{"compound": "rutile MoO2", "space_group": "P42/mnm", "observed": "volume 11.02 Å³/atom (diffraction)", "method": "DFT-PBEsol", "volume [Å³/atom]": 10.8}
{"compound": "Zn₄TeSe₃", "space_group": "I4mm", "method": "r2SCAN+rVV10", "bulk modulus [GPa]": 25}
{"compound": "LiScTe2", "space_group": "Pnnm", "method": "DFT (LDA)", "calculated band gap [eV]": 0.40}
{"compound": "CdCaPH", "space_group": "P6₃mc", "system": "neutral vacant P site, 32-atom host supercell", "method": "DFT-r2SCAN", "mean outward shift of the defect site's first shell of neighbours [Å]": -0.350, "largest shift of a host atom [Å]": 0.350}
{"compound": "Pt₃HfS₈", "space_group": "C2/m", "system": "substitutional Bi impurity at the Pt site (site 2 of 2), 1 out of 9", "method": "rVV10", "remark": "doubtful", "substitution energy [eV]": 0.99}
{"compound": "Ga₂Ru₂YC", "space_group": "P4/mmm", "system": "substitutional Fe impurity at the Ru site, 1 out of 8", "method": "DFT-r2SCAN", "lattice constant a [Å]": 4.048, "lattice constant c [Å]": 5.503, "mean distance from the doped site to its 2 nearest neighbours [Å]": 1.944, "change in volume per atom [%]": -1.318}
{"compound": "Pt₃RhZr₂Si₄", "space_group": "P4̄m2", "system": "neutral vacant Si site (site 3 of 3), 40-atom simulation cell, with respect to the elemental phases", "method": "PET-OMat-S (machine-learned potential)", "defect formation energy [eV]": 2.92}
{"compound": "Sn₃S₄Se₂", "space_group": "R3", "system": "free-standing 2D crystal, 3-layer", "method": "rVV10", "cleavage energy [J/m2]": 0.38}